AgSeO3 [P21/m], +3% biaxial strain in the (001) plane / HSE06 / calculated smallest direct gap 2.367 eV / energy relative to the unstrained cell 8.027 meV/atom / mean in-plane stress, positive in tension 3.148 GPa
rhombohedral NaInS2 [R-3m, No. 166] / HSEsol / calculated band gap 2.7 eV; vs experimental value: band gap = 2.3 eV
In4GaBP6 [C222] / PBEsol / volume 22 Å³ per atom
rhombohedral LaAlSb2S6 [R3m, No. 160] / PET-OMAD-S+D3(BJ) (machine-learned potential) / volume 22 Å³ per atom
monoclinic Mg2SiTe3Se [Cm, No. 8] / HSE06 (remark: doubtful: it includes the strain energy of another functional's geometry) / energy of mixing from Mg2SiSe4 and Mg2SiTe4 in the I-42m structure 7.504 meV/atom
tetragonal HgHfPd [P4/nmm, No. 129] / PBEsol / lowest optical phonon at the zone centre (negative if imaginary) 56.08 cm⁻¹
rhombohedral Ga7P3As2Sb2 [R3m, No. 160], +1.2% shear, axes [11-20] and [0001] / mBEEF / calculated band gap 0.0 eV
rhombohedral NiO [R-3m, No. 166], uniaxial ε_[1-100] = -3%, ε⊥ = 0 / HSE06 (remark: doubtful: the k-points may have missed a band edge, or a crossing of bands) / calculated band gap 4.6 eV; vs experimental value: unstrained NiO (R-3m): band gap = 4.0 eV (powder, O K-edge x-ray emission and absorption)
Ca2AuBi [Immm] / vdW-DF3-opt2 / volume 27 Å³ per atom
Pt6ZnGa [Cmmm] / PET-OMat-S (machine-learned potential) / bulk modulus 202 GPa
Hf2N2S [P-3m1], +2.25% uniaxial strain along [0001], other dimensions held / vdW-DF-cx / energy relative to the unstrained cell 5.902 meV/atom / uniaxial stress, positive in tension 5.902 GPa
monoclinic Al3PAsSb [Cm, No. 8] / PET-OMAD-S (machine-learned potential) / volume 24 Å³ per atom
orthorhombic Cu2SiS2Te [Imm2, No. 44] / r²SCAN / calculated band gap 0.9 eV
Al3Sc2Au2Zn [P-4m2] / PBEsol / formation energy -0.5 eV per atom
AlZn3 [R-3m] / HISS (remark: doubtful: the k-mesh, or the interpolation on it, may be too coarse) / lowest optical phonon at the zone centre (negative if imaginary) 88.46 cm⁻¹
hexagonal VCrIr3Mn3 [P-6m2, No. 187], -1% strain applied along the [11-20] axis / HSE06 / calculated band gap 0.0 eV